Simulation summary

orthorhombic CuBiS2 (Pnma), under biaxial strain of +1.2% in the (001) plane by PET-OMat-S (machine-learned potential) => average volume per atom 23 Å3/atom [lab value: unstrained CuBiS2 (Pnma): volume 21.85 Å³/atom (diffraction)]
trigonal Al2InN3 (P-3m1) by DFT (LDA) => average volume per atom 10 Å3/atom
monoclinic GaSiGe2 (P2) by DFT (LDA) => average volume per atom 17 Å3/atom
tetragonal Ca2RuPbO6 (P4/mmm) by MACE-MPA-0 (machine-learned potential) => average volume per atom 14 Å3/atom